First-principles data

Crystal	Symmetry	Case	Functional	Remark	Result	measured
C15 Au2Bi	-	-	TPSS	-	volume per atom 21.4 Å³ per atom	volume 20.87 Å³/atom (diffraction)
Al3 O6 Sc1	R3	-	r2SCAN	doubtful	harmonic average of the effective mass of holes over crystal directions 1.047 m_e	-
ordered Sn0.125Ge0.125Si0.75	P-42m	-	SevenNet-0 (machine-learned potential)	-	volume per atom 22.1 Å³ per atom	-
Li1 O3 Ta1	R-3c	+4.5% biaxial strain parallel to (0001)	r2SCAN	-	conduction-band effective mass 0.63 m_e	-
Ge1 S1 Se1	Cc	-	PBEsol	-	crystal density 4.045 g/cm³; average nearest-neighbor distance ⟨dNN⟩ 2.285 angstrom	Ge1 S1 Se1 (α): density 4 g/cm³
L12 PtNi3	Pm-3m	-	r2SCAN	-	DOS near EF (about ±0.2 eV) 1.219 states/eV per atom; spin polarization near the Fermi level -79.44 %; largest atomic spin magnetic moment 0.874 μ_B	-
Cs2Se3	Cmc21	on the lattice of Cs2Te3	PBEsol	-	calculated energy band gap 0.79 eV	-
Ti3CN2	P-3m1	-	LAK	doubtful: the k-mesh, or the interpolation on it, may be too coarse	DOS near EF (about ±0.2 eV) 0.376 states/eV per atom	-
cubic perovskite PbSnO3	Pm-3m	-	PBE	-	GH 79.90 GPa; polycrystalline Young's modulus (Hill) 202.6 GPa; C11 261.8 GPa; C12 87.43 GPa; C44 75.37 GPa; ν_VRH 0.268	-
Cr1 O6 Re1	P4mm	-	PBEsol	-	crystal density 5.474 g/cm³; average nearest-neighbor distance ⟨dNN⟩ 1.747 angstrom; a-axis length 5.130 angstrom; c-axis length 3.851 angstrom; mean Re-site bond distance (CN = 6) 1.880 angstrom	-
MnSO4	Cmcm	-	PBEsol	-	crystal density 3.491 g/cm³; average nearest-neighbor distance ⟨dNN⟩ 1.582 angstrom; a-axis length 5.272 angstrom; unit-cell parameter b 8.055 angstrom; c-axis length 6.764 angstrom; mean Mn-site bond distance (CN = 6) 2.175 angstrom	density 3.46 g/cm³ (α, X-ray density, from lattice constants), a = 5.267, b = 8.046, c = 6.848 Å (diffraction, on the paper's own axes)
Al1 O3 V1	R32	+1.5% (0001) biaxial strain, out-of-plane dimension fixed	PBEsol	-	spin polarization near the Fermi level 100 %; largest atomic spin magnetic moment 1.830 μ_B; strain energy 6.883 meV per atom; mean in-plane stress σ∥ (positive = tensile) 8.261 GPa	-
Fe1 La1 O3	R3m	-	r2SCAN	-	E_f -2.77 eV/atom	Fe1 La1 O3 (Pnma): formation enthalpy -1351 kJ/mol (compiled experimental thermochemistry)
TaTiWMo	Pmmn	+3% uniaxial strain along [100]	MACE-MPA-0 (machine-learned potential)	-	volume per atom 16.7 Å³ per atom	-
Ga1 In1 O3	R32	+1.5% biaxial strain parallel to (10-10)	HSE06@PBE	-	calculated energy band gap 3.04 eV	unstrained Ga1 In1 O3 (β-Ga2O3 type, C2/m): band gap 3.3 eV (approximate)
Al1 Sb1	F-43m	-2.4% biaxial strain parallel to (001)	PBE	-	crystal density 4.192 g/cm³; average nearest-neighbor distance ⟨dNN⟩ 2.676 angstrom; d_min(Al–first shell) 2.676 angstrom; maximum first-shell bond length around aluminum 2.676 angstrom; (001) out-of-plane strain 2.217 %	unstrained Al1 Sb1 (cubic, F-43m): density 4.26 g/cm³ (298 K)
Hf1 N3 Nb1 Ti1	P3m1	-0.8% biaxial strain parallel to (0001)	PBE	-	(0001) out-of-plane strain 0.750 %	-
O2 Zr1	P42/nmc	-2% biaxial strain parallel to (110)	PBEsol	without LO-TO splitting	ω_max(Γ) 675 cm⁻¹	unstrained O2 Zr1 (tetragonal, P42/nmc): highest zone-centre phonon 648 cm⁻¹ (powder, Raman spectroscopy)
Bi4 Cl3 P3	C2/m	-2.25% biaxial strain parallel to (001)	LDA	-	DOS near EF (about ±0.2 eV) 0.328 states/eV per atom	-
InSbSe2Te	-	sheet	PBE	doubtful	conduction band minimum below the vacuum level 4.96 eV	-
AlCoPtNi	Pmmm	-1% uniaxial strain along [001]	PET-OMat-S (machine-learned potential)	-	volume per atom 12.6 Å³ per atom	-
trigonal Te	-	-	PBEsol	doubtful	C44 45.55 GPa; ν_VRH 0.236; longitudinal acoustic velocity (polycrystalline average) 3.203 km/s; aggregate shear-wave velocity VS 1.884 km/s; Debye characteristic temperature from elastic data 195.7 K	C44 31.2 GPa (trigonal, single crystal), Poisson's ratio 0.33 (hexagonal), longitudinal speed of sound 2610 m/s (hexagonal, 293 K), transverse speed of sound 1.41 km/s (polycrystal, 98% dense, ultrasonic pulse-echo), Debye temperature 153 K (trigonal)
Br6 Cs5 Rb1	P2/m	-	WC	-	bulk modulus B0 18 GPa	-
ReMoSSe3	P3m1	-	PBE	doubtful: it includes the strain energy of another functional's geometry	E_f -0.41 eV/atom	-